{"compound": "PbFCl", "space_group": "P63/mmc", "system": "ε = +1% along [0001], all other strain components zero", "method": "DFT-PBE", "mean distance to the nearest neighbour [Å]": 2.720, "shortest distance from Pb to its first shell of neighbours [Å]": 2.458, "longest distance from Pb to its first shell of neighbours [Å]": 2.458}
{"compound": "cubic La2O3", "space_group": "Ia-3", "method": "DFT-r2SCAN", "remark": "doubtful: it includes the strain energy of another functional's geometry", "formation energy [eV/atom]": -3.8, "lab value": "La2O3 (A-type hexagonal, P-3m1): formation enthalpy -1793.7 kJ/mol, or -3.7181 eV/atom"}
{"compound": "ordered Ba0.5Ca0.5SnO3", "space_group": "P4/mmm", "method": "DFT-PBE", "electron effective mass [m_e]": 0.17}
{"compound": "indium scandium oxide In3ScO6", "space_group": "R-3", "system": "R-3 configuration, 50% heteroatomic pairs", "method": "DFT-PBE", "calculated band gap [eV]": 2.0}
{"compound": "intermetallic RuNiCuAl3", "space_group": "Cmcm", "method": "r2SCAN+rVV10", "volume [Å³/atom]": 13}
{"compound": "calcium gallium arsenide CaGa2As2", "space_group": "R-3m", "method": "PET-MAD-S 1.6 (machine-learned potential)", "formation energy [eV/atom]": -0.8}
{"compound": "scandium gallium aluminum nitride Sc2GaAl3N6", "space_group": "Cm", "method": "DFT-PBE", "shortest distance from Al to its first shell of neighbours [Å]": 2.001, "longest distance from Al to its first shell of neighbours [Å]": 2.167}
{"compound": "wurtzite AlAs", "method": "DFT-r2SCAN", "volume [Å³/atom]": 23, "lab value": "AlAs (F-43m): volume 22.67 Å³/atom (diffraction)"}
{"compound": "CeLaTa2Se2", "space_group": "P4mm", "method": "DFT-r2SCAN", "calculated band gap [eV]": 0.0}
{"compound": "ordered LiTa0.5Nb0.5O3", "space_group": "Amm2", "system": "(100) biaxial strain, ε = +1.5%", "method": "DFT-PBE", "volume [Å³/atom]": 15}
{"compound": "LiGaTi2O6", "space_group": "P4/mmm", "method": "DFT-r2SCAN", "calculated band gap [eV]": 0.0}
{"compound": "ordered Sn0.25Ge0.5Si0.25O2", "space_group": "C2/m", "system": "(001) biaxial strain, ε = +0.5%", "method": "HSE06@PBE", "calculated smallest direct gap [eV]": 3.734}
{"compound": "AgInW2O8", "space_group": "P2/c", "system": "-1.6% biaxial strain in the (001) plane", "method": "DFT-r2SCAN", "volume [Å³/atom]": 12, "lab value": "unstrained AgInW2O8 (P2/c): volume 12.95 Å³/atom (diffraction)"}
{"compound": "intermetallic Mn3Rh3Sn2", "space_group": "P4mm", "system": "fixed Mn3Fe3Sn2 cell", "method": "DFT-PBEsol", "mean distance to the nearest neighbour [Å]": 2.609, "mean distance from the Rh site to its 12 nearest neighbours [Å]": 2.684}
{"compound": "GeSc2S4", "system": "sheet", "method": "DFT (LDA)", "mean distance to the nearest neighbour [Å]": 2.465, "lattice constant a [Å]": 3.584, "mean distance from the Sc site to its 6 nearest neighbours [Å]": 2.542}
{"compound": "silver palladium lead oxide Ag2PdPbO4", "space_group": "I-4m2", "system": "P = 4.5 GPa", "method": "DFT-PBE", "density of states within about 0.2 eV of the Fermi level [states/eV per atom]": 0.457}